Q: What does GFN1-xTB (tight binding) give for Ga7NP3As3 in R3m, no. 160?
A: The volume is 21.7 A^3/atom.

Task: estimate the HSE06 result for YCsO2 in P63/mmc.
Answer: volume 20.5 A^3/atom

Task: estimate the r2SCAN result for CoAl6 in R-3m, no. 166.
Answer: volume 14.8 A^3/atom

Q: What does LDA give for ScPtCuZn in F-43m, no. 216?
A: The volume is 14.5 A^3/atom.

Q: What does mBEEF give for Ni2CoAl3 in P3m1, no. 156?
A: The volume is 12.6 A^3/atom.

Q: What does ADP (force field) give for Nb in Im-3m?
A: The volume is 17.7 A^3/atom.
As measured, it has a volume of 17.98 Å³/atom (diffraction).

Task: estimate the MACE-MPA-0 (machine-learned potential) result for Mn3FePt2 in P4/mmm.
Answer: volume 13.9 A^3/atom

Task: estimate the rev-vdW-DF2 result for CdI2-type HfTe2 (biaxial ε_∥ = -1.2%, (0001) plane).
Answer: volume 29.3 A^3/atom

Q: What does CHGNet 0.3.0 (machine-learned potential) give for SnSi2O6 in C222 (+2.4% biaxial strain in the (001) plane)?
A: The volume is 17.1 A^3/atom.

Q: What does PET-OMat-S (machine-learned potential) give for ZrW2VSi4 in C2/m, no. 12?
A: The volume is 15.5 A^3/atom.

Task: estimate the SevenNet-l3i5 (machine-learned potential) result for HTT La2NiO4 (+3% uniaxial strain parallel to [001]) (remark: not the ground state).
Answer: volume 13.9 A^3/atom
In experiments on unstrained La2NiO4 (I4/mmm), the volume is 13.52 Å³/atom (diffraction).

Task: estimate the PBEsol result for LaY4ScO9 in Cm, no. 8.
Answer: volume 13.5 A^3/atom

Q: What does r2SCAN give for K2HfHF5 in Amm2 (at 4 GPa)?
A: The volume is 12.5 A^3/atom.

Q: What does r2SCAN give for CaLaSn4 in F-43m?
A: The volume is 28.7 A^3/atom.

Task: estimate the HSE06 result for Mg2BO3F in R-3c, no. 167.
Answer: volume 15.8 A^3/atom
When Mg2BO3F (Pnma) is measured, the volume is 9.69 Å³/atom (diffraction).

Q: What does PBEsol give for Nb3WAl2B2 in P3m1, no. 156?
A: The volume is 14.6 A^3/atom.

Q: What does MACE-MPA-0 (machine-learned potential) give for Ti5WMn4 in P4/mmm, no. 123 (12 GPa)?
A: The volume is 13.0 A^3/atom.

Q: What does rev-vdW-DF2 give for Sn5Se6 in R-3m, no. 166?
A: The volume is 26.9 A^3/atom.

Q: What does PBEsol give for β′-CuZn?
A: The volume is 12.4 A^3/atom.
When it is measured, the volume is 12.77 Å³/atom (diffraction).

Task: estimate the r2SCAN result for Sn2SiGe2 in Cm, no. 8.
Answer: volume 26.7 A^3/atom

Task: estimate the r2SCAN result for Ru4Co4Si3Ge in Pm, no. 6.
Answer: volume 12.1 A^3/atom

Task: estimate the MACE-MPA-0 (machine-learned potential) result for AlAsO4 in C2221, no. 20.
Answer: volume 16.8 A^3/atom
Experimentally, AlAsO4 (P3121) has a volume of 13.68 Å³/atom (diffraction).

Q: What does PET-OMAD-S (machine-learned potential) give for Ga4Al3P6As in R3m (-1% biaxial strain in the (10-10) plane)?
A: The volume is 20.3 A^3/atom.

Q: What does N12 give for In4Al2NAs5 in P3m1, no. 156?
A: The volume is 23.8 A^3/atom.

Q: What does HSE06 give for Pb2Zn3S5 in R3m (at 1.5 GPa)?
A: The volume is 24.4 A^3/atom.

Q: What does rVV10 give for C4H7I2NS2 in Cc (at 10 GPa)?
A: The volume is 11.0 A^3/atom.
As measured, C4H7I2NS2 (Cc) at ambient pressure has a volume of 15.58 Å³/atom (293 K, diffraction).

Q: What does SevenNet-0 (machine-learned potential) give for Y3InS6 in Cmc21, no. 36 (-0.75% uniaxial strain parallel to [100])?
A: The volume is 23.9 A^3/atom.

Task: estimate the PET-OMat-S (machine-learned potential) result for Ba2AgHg4Sb3 in P-4m2 (remark: doubtful: it relaxed to a cell whose proportions differ from the given one's by over 8%).
Answer: volume 30.8 A^3/atom

Task: estimate the PBEsol result for LiZrCoSi in F-43m, no. 216.
Answer: volume 13.0 A^3/atom

Task: estimate the HSE06 result for Cs2CaCd2S4 in C2/m, no. 12.
Answer: volume 29.5 A^3/atom

Task: estimate the PBEsol result for Ta5V3N8 in Amm2.
Answer: volume 9.7 A^3/atom

Q: What does PBEsol give for CsNiO2 in Cmcm, no. 63 (ferromagnetic (010) planes stacked antiferromagnetically)?
A: The volume is 21.3 A^3/atom.